Simulation summary

compound & symmetry & case & experiment & theory & remark & result \\
\hline
HfTiTa$_2$Si$_8$ & Pm & neutral Ta antisite on the Si site (site 3 of 8), 24-atom cell, chemical potentials of the pure elements & - & PBE & - & formation energy E$_f$ 1.43 eV \\
Ba$_4$Sc$_2$TaNbO$_{12}$ & I4/mmm & - & - & LDA & - & formation energy per atom -3.49 eV per atom \\
Ta$_4$NbWC$_2$N$_4$ & Imm2 & - & - & revPBE & doubtful: it includes the strain energy of another functional's geometry & formation energy per atom -0.73 eV per atom \\
In3Al5P8 & Cm & Sb substituting for P (site 8 of 8), 1 in 16 & - & PBEsol & - & substitution energy E$_{sub}$ 1.10 eV \\
Lu$_2$TaNbO$_8$ & P2 & N on the O site (site 2 of 4), 1/16 substitution & - & PBE & - & substitution energy E$_{sub}$ 5.20 eV \\
α-AuSe & C2/m & S substituting for Se (site 1 of 2), 1 in 12 & - & r²SCAN+D3(BJ) & - & density of states within about 0.4 eV of the Fermi energy 0.122 states/eV per atom \\
Fe2P & P-62m & - & volume = 11.42 Å³/atom (85 K, diffraction) & PBE & - & mean atomic volume 11.1 Å³ per atom \\
SiGe5 & I-4m2 & neutral Ge vacancy (site 3 of 3), 30-atom cell, Ge-rich & - & PBEsol & - & formation energy E$_f$ 2.86 eV \\
BaAg$_2$TiS$_4$(010) surface & I222 & thickness t = 7.0 Å & - & r²SCAN & - & surface formation energy 0.26 J m⁻² \\
double perovskite BYNO(110) surface & - & thickness t = 6.0 Å & - & PBEsol & - & surface formation energy 1.23 J m⁻² \\
antifluorite potassium sulfide(111) surface & - & thickness t = 8.6 Å & - & PBE & - & surface formation energy 0.17 J m⁻² \\
WC-type molybdenum phosphide & - & - & volume = 14.35 Å³/atom (diffraction) & LDA & - & mean atomic volume 14.0 Å³ per atom \\
CoNiGeSi(100) surface & P2$_1$ & thickness t = 9.2 Å & - & PBE & - & density of states within about 0.2 eV of the Fermi energy 0.626 states/eV per atom \\
ordered In$_{0.75}$Ga$_{0.25}$Se & Pm & - & - & PET-OMat-S+D3(BJ) (machine-learned potential) & - & mean atomic volume 28.1 Å³ per atom \\
BiRuO3 & R3c & - & - & LDA & doubtful: it includes the strain energy of another functional's geometry & formation energy per atom -1.21 eV per atom \\
LaSO(110) surface & Cmce & thickness t = 10.7 Å & - & r²SCAN+D3(BJ) & - & surface formation energy 1.16 J m⁻² \\
ordered Ge$_{0.5}$Sn$_{0.5}$O$_2$(010) surface & Cmmm & thickness t = 10.0 Å & - & PBEsol & doubtful: it includes the strain energy of another functional's geometry & surface formation energy 1.19 J m⁻² \\
ordered Hf$_{0.5}$Zr$_{0.5}$O$_2$ & - & (010)-oriented slab, around 10 Å in thickness, indices relative to the ordered structure's axes, outermost O exchanged for Se & - & HSE06@PBE & - & calculated minimum direct band gap 3.435 eV \\
Sn$_2$SiGeSe$_8$ & - & freestanding sheet & - & PBE & - & formation energy per atom -0.25 eV per atom \\
GaAl$_5$PAs$_5$ & Pm & neutral vacant As site (site 2 of 5), 24-atom cell, chemical potentials of the pure elements & - & LDA & doubtful: it includes the strain energy of another functional's geometry & formation energy E$_f$ 4.12 eV \\
Ta$_2$WMoC$_4$ & Amm2 & neutral vacant C site (next to 1 Mo, 3 Ta and 2 W), 24-atom cell, chemical potentials of the pure elements & - & MACE-MPA-0 (machine-learned potential) & - & formation energy E$_f$ 1.25 eV \\
ordered Sn$_{0.2}$Si$_{0.3}$Ge$_{0.5}$ & Cm & Ga on the Si site (site 3 of 3), 1/9 substitution & - & PBEsol & - & calculated energy gap between occupied and unoccupied states 0.000 eV \\
CoNi$_3$Si$_2$(010) surface & P2$_1$/m & thickness t = 3.7 Å & - & LDA & - & surface formation energy 2.66 J m⁻² \\
Ga$_3$PAsSb & P3m1 & - & - & MACE-MPA-0 (machine-learned potential) & - & elastic stiffness constant C$_{44}$ 27.57 GPa; ν$_{VRH}$ 0.281; Vickers hardness (empirical model) 4.499 GPa; polycrystalline P-wave velocity 4.469 km s⁻¹; transverse wave speed c$_T$ in a polycrystalline solid 2.466 km s⁻¹; Θ$_D$ (elastic) 281.0 K \\